Calculated properties

Fe₂ZnSi (iron zinc silicide) (P4/mmm), uniaxially strained by +3% along [001]
functional: PBEsol+DMFT
maximum PM-phase persistent d-shell moment: 0.556 Bohr magnetons
largest unscreened (instantaneous) d-shell local moment: 1.718 Bohr magnetons
quasiparticle mass enhancement 1/Z: 1.696

CaCd₂S₃ (calcium cadmium sulfide) (C2/m), in the unit cell of CaMg₂S₃
functional: PET-OMat-S (machine-learned potential)
bulk elastic modulus: 99 GPa

W₅AlN₆ (tungsten aluminum nitride) (P3m1)
functional: rVV10
remark: doubtful: it includes the strain energy of another functional's geometry
enthalpy of formation: -0.31 eV atom⁻¹

ordered Ba₀.₇₅Sr₀.₂₅Mg (P4/mmm)
functional: r2SCAN meta-GGA
lattice parameter a: 4.370 Å
c: 16.97 Å
ρ: 3.058 g cm⁻³
average nearest-neighbor distance: 3.722 Å
minimum first-shell distance around Ba: 3.775 Å
maximum first-shell Ba–neighbour separation r_max: 4.370 Å

Ga₂TeSe₄ (I4/m), uniaxially strained by +1% along [001]
functional: GLLB-SC
electron band mass: 0.26 m_e

MnReIr₈ intermetallic (P4/m), ↑↑↓ spin order
functional: r2SCAN meta-GGA
remark: doubtful
energy relative to the ferromagnetically initialized state: 10.88 meV per Mn atom

CdPtF₆ (cadmium platinum fluoride) (P3̄1c)
functional: MACE-MPA-0 (machine-learned potential)
atomic volume: 14.6 A^3/atom
experiment: CdPtF6 (R-3): volume 13.82 Å³/atom (diffraction)

Fe₂Ir₄Pt₃ intermetallic (C2/m)
functional: HISS
remark: not the ground state
net magnetic moment μ: 1.06 μB/atom

Ba2Mg2Sb3 (C2/m), +0.5% uniaxial strain along [001]
functional: PET-OMat-S (machine-learned potential)
strain energy per atom: 0.134 meV atom⁻¹
uniaxial tensile stress (negative in compression): 0.259 GPa

Rb₂ZrI₃Br₃ (R3̄m), under 1 GPa pressure
functional: HSE06 hybrid DFT
volume change: -8.566 %

HfZrMoN2 (Cm)
functional: MACE-MPA-0 (machine-learned potential)
Voigt–Reuss–Hill shear modulus: 104.2 GPa
Young's modulus (Voigt–Reuss–Hill average): 271.9 GPa
polycrystalline Poisson's ratio ν (Hill average): 0.305
polycrystalline P-wave velocity: 6.124 km/s
aggregate shear-wave velocity V_S: 3.242 km/s
Debye characteristic temperature from elastic data: 456.6 K

TiNb2AlC2 (P63/mmc), +3.38% shear strain between [1-100] and [0001]
functional: DFT (PBEsol)
average DOS within approximately ±0.4 eV of the Fermi level: 0.302 states/eV per atom
strain energy per atom: 7.269 meV atom⁻¹
tangential stress: 5.354 GPa

YAlCO (R3̄m)
functional: DFT (PBEsol)
atomic volume: 13.2 A^3/atom

C₆HBr₂N₃O₆ (C2), under 4.5 GPa pressure
functional: DD-RSH-CAM
calculated minimum vertical band gap: 4.253 eV

CdPbTe₂ (cadmium lead telluride) (P4/mmm)
functional: DFT-LDA
average DOS within approximately ±0.2 eV of the Fermi level: 0.274 states/eV per atom
mean magnitude of the group velocity on the Fermi surface: 5.025 10⁵ m/s

CaIr₂In₉ intermetallic (P6/mmm)
functional: MACE-MPA-0 (machine-learned potential)
second-order elastic constant C44: 22.77 GPa
polycrystalline Poisson's ratio ν (Hill average): 0.366
polycrystalline P-wave velocity: 3.054 km/s
aggregate shear-wave velocity V_S: 1.403 km/s
Debye characteristic temperature from elastic data: 162.0 K

Hf₆NiGa₂ intermetallic (P6̄2m), uniaxially strained by -0.5% along [0001]
functional: SOGGA
remark: doubtful
strain energy per atom: 0.264 meV atom⁻¹

C₂H₆Hg₂O₆S₂ (C2/c), under 6 GPa pressure
functional: HSE06+D3(BJ)
calculated energy gap: 4.16 eV

Hf₅Ir intermetallic (C2/m), in the unit cell of Ta₅Ir
functional: HISS
average DOS within approximately ±0.2 eV of the Fermi level: 0.839 states/eV per atom

Pt₉AuSn₂ intermetallic (P4/mmm), under biaxial strain of +1% in the (001) plane
functional: r2SCAN+rVV10+SOC
average DOS within approximately ±0.4 eV of the Fermi level: 0.739 states/eV per atom

Na₃NiO₂ (sodium nickel oxide) (P4₂/mnm), ferromagnetic (001) sheets with alternating magnetization
functional: mBEEF
net magnetic moment μ: 0.00 μB/atom

LaCu2AsP (Cmmm)
functional: AM05
remark: doubtful: it includes the strain energy of another functional's geometry
enthalpy of formation: -0.70 eV atom⁻¹

PdV₇Ge₄ (palladium vanadium germanide) (P3̄m1)
functional: MACE-MPA-0 (machine-learned potential)
remark: without LO-TO splitting
highest Γ-point phonon frequency: 231 1/cm

BaYSe2H (P4/mmm)
functional: r2SCAN meta-GGA
second-order elastic constant C13: 14.56 GPa
second-order elastic constant C33: 91.87 GPa
second-order elastic constant C44: 19.48 GPa
polycrystalline Poisson's ratio ν (Hill average): 0.249
polycrystalline P-wave velocity: 4.388 km/s
aggregate shear-wave velocity V_S: 2.538 km/s